Task: estimate the PBEsol result for Cd substituting for Zn (site 2 of 2) in MgSnZn2O4 (Cm) (1 in 8).
Answer: substitutional energy 0.6 eV

Q: What does r2SCAN give for the (110) surface of Mg3La4Sc (P4/mmm) (5.5 Å film)?
A: The electronic DOS in a window of about ±0.2 eV centered on the Fermi energy is 1.492 states/eV per atom.

Task: estimate the PBEsol result for aluminum-site tin in hexagonal HfCu2Al intermetallic (P63/mmc, #194) (site fraction 1/8).
Answer: electronic DOS in a window of about ±0.4 eV centered on the Fermi energy 0.342 states/eV per atom

Task: estimate the LDA result for bismuth-site tin in rhombohedral cesium indium bismuth iodide (Cs2InBiI6) (R-3, #148) (site fraction 1/4) (remark: doubtful: it includes the strain energy of another functional's geometry).
Answer: substitutional energy -0.7 eV

Task: estimate the PBEsol result for Au5Ag6Zn (Immm).
Answer: ΔH_f -0.1 eV/atom

Task: estimate the TASK result for hexagonal tungsten telluride (P-6m2, #187) (remark: doubtful).
Answer: hole eff. mass (directional harmonic avg.) 0.575 m_0

Task: estimate the r2SCAN result for monoclinic Ge5S6 (C2/m, #12) (remark: doubtful: it includes the strain energy of another functional's geometry).
Answer: ΔH_f -0.2 eV/atom

Task: estimate the r2SCAN result for NaGaSe2 (I-42d).
Answer: ΔH_f -1.0 eV/atom

Q: What does HSE06 give for δ-Pd2Al3?
A: The electronic DOS in a window of about ±0.4 eV centered on the Fermi energy is 0.200 states/eV per atom.

Q: What does rev-vdW-DF2 give for LiH3SO (C2/m)?
A: The calculated bandgap is 4.1 eV.

Task: estimate the HISS result for bismuth-site hafnium in monoclinic strontium silver bismuth selenide (SrAgBiSe3) (P21/m, #11) (site fraction 1/4) (remark: doubtful: the k-mesh, or the interpolation on it, may be too coarse).
Answer: calculated largest gap near E_F 1.690 eV and calculated HOMO-LUMO energy gap ΔE_HL 0.148 eV

Q: What does MACE-MPA-0 (machine-learned potential) give for triclinic In5As2P2Sb (P1, #1)?
A: The longitudinal sound speed in the polycrystalline material is 4.045 km/s, the v_t (polycrystal) is 2.072 km/s and the Debye temperature from elastic constants is 223.9 K.

Q: What does vdW-DF-cx give for vanadium-site molybdenum in trigonal barium ruthenium vanadium oxide (BaRuV2O8) (P-3m1, #164) (site fraction 1/6)?
A: The electronic DOS in a window of about ±0.4 eV centered on the Fermi energy is 0.328 states/eV per atom, the electron spin polarization in an energy window around E_F is -59.35 %, the total spin moment m_s of the cell is 4.812 μ_B and the maximum local spin moment is 1.031 μ_B.

Task: estimate the PBEsol result for Zn substituting for Co in SrCo2Al9 (P6/mmm) (1 in 4).
Answer: electronic DOS in a window of about ±0.4 eV centered on the Fermi energy 0.306 states/eV per atom

Q: What does r2SCAN+D3(BJ) give for trigonal scandium sesquisulfide (P-3m1, #164)?
A: The ΔH_f is -2.2 eV/atom.
Measurements on Sc2S3 (Fddd) find a formation enthalpy of -1171.5 kJ/mol (298 K).

Q: What does OFR2 give for tetragonal ScRhCu2 intermetallic (P4/mmm, #123)?
A: The electronic DOS in a window of about ±0.4 eV centered on the Fermi energy is 0.214 states/eV per atom.

Q: What does HSE06 give for the (101) surface of BaGd2PdO5 (P4/mbm) (4.4 Å film)?
A: The net magnetic moment μ is 1.6 μB/atom.

Q: What does vdW-DF-C09 give for germanium-site zinc (site 2 of 3) in orthorhombic yttrium silver nickel germanide (Y2AgNi3Ge4) (C222, #21) (site fraction 1/12)?
A: The electronic DOS in a window of about ±0.4 eV centered on the Fermi energy is 0.496 states/eV per atom.

Task: estimate the HSE06 result for the (100) face of tetragonal scandium manganese ruthenium silicide (ScMnRuSi2) (I-4m2, #119) (d_slab = 5.8 Å).
Answer: electronic DOS in a window of about ±0.2 eV centered on the Fermi energy 0.273 states/eV per atom, electron spin polarization in an energy window around E_F 2.91 % and maximum local spin moment 3.992 μ_B

Task: estimate the PBEsol result for chromium-site molybdenum in tetragonal CrNi7 intermetallic (P4/mmm, #123) (site fraction 1/4) (remark: doubtful).
Answer: cell parameter a 4.930 Å, c 3.470 Å, mean dopant–neighbour distance over the 12 closest atoms 2.480 Å and lattice volume change on a per-atom basis 1.363 %

Task: estimate the HSE06 result for a neutral platinum interstitial in tetragonal cesium platinum hydride (Cs2PtH4) (P42/mnm, #136) (supercell size: 28 atoms, reference: pure elements) (remark: doubtful: it includes the strain energy of another functional's geometry).
Answer: E_f 1.1 eV

Task: estimate the PBEsol result for the (001) surface of ZrIn2 (I41/amd) (20.3 Å film).
Answer: electron work function 3.9 eV

Q: What does r2SCAN give for the (0001) face of rhombohedral Co2AgSn4 intermetallic (R-3m, #166) (d_slab = 9.0 Å) (remark: doubtful)?
A: The electronic DOS in a window of about ±0.2 eV centered on the Fermi energy is 0.590 states/eV per atom.

Task: estimate the PBEsol result for monoclinic potassium lithium hafnium selenide (K2Li2HfSe4) (C2/m, #12).
Answer: compression modulus 34 GPa

Task: estimate the HSE06 result for monoclinic bismuth niobate (C2/c, #15).
Answer: calculated min. direct gap 3.872 eV
Experimentally, BiNbO4 (P-1) has an optical gap of 3.36 eV (at an unstated temperature, by diffuse reflectance, on a polycrystal).

Task: estimate the PBEsol result for the (101) face of tetragonal iridium silicide (Ir3Si) (I4/mcm, #140) (d_slab = 6.6 Å).
Answer: surface formation energy 2.6 J/m²

Task: estimate the r2SCAN+D3(BJ) result for a neutral missing nitrogen atom in tetragonal Al4CN2O (I-42m, #121) (supercell of 40 atoms).
Answer: total spin moment m_s of the cell 1 μ_B and maximum local spin moment 0.022 μ_B

Task: estimate the PBEsol result for the (100) face of monoclinic ordered In0.5Al0.5S (C2, #5) (d_slab = 5.0 Å).
Answer: electron affinity (EA) 3.0 eV

Q: What does PET-OMat-S (machine-learned potential) give for the (100) surface of HfNi2Cu (I4/mmm) (3.8 Å film)?
A: The surface formation energy is 2.0 J/m².

Task: estimate the PET-OMat-S (machine-learned potential) result for monoclinic Na2MoCl4F2 (C2/m, #12).
Answer: highest zone-center phonon frequency of the computed cell 487.9 cm-1

Task: estimate the PBEsol result for gold-site nickel in trigonal Sc3PtAu2In3 intermetallic (P31m, #157) (site fraction 1/6).
Answer: substitutional energy 0.8 eV

Task: estimate the HISS result for a (010) film of Ru2CuAl3 (about 12 Å thick ({110} on the underlying cubic axes), with Co for the outermost Ru).
Answer: net magnetic moment μ 0.3 μB/atom